Calculated properties

According to rev-vdW-DF2, an ultrathin sheet of 3R-tungsten disulphide (3 ML) (remark: doubtful) has an ionization potential (IP) of 5.46 eV. Experiment gives WS2 (R3m) an ionisation energy of 5.74 eV (film, 1 layer). At the PBE+D3(BJ) level, a sheet of NbW2S5Se (space group Cm) (1 layer) shows a cleavage energy of 0.60 J m-2. According to GGA-PBEsol, monoclinic GaAlInB5N8 (space group Pm) has a cell volume per atom of 8.2 A^3/atom. At the LAK level, a Pb-on-Al substitution in cubic Ag-Cu-Ni-Al compound AgCuNiAl (space group F-43m) (substitution level 1/8) shows a N(E) within ~0.4 eV of EF of 0.408 states/eV per atom.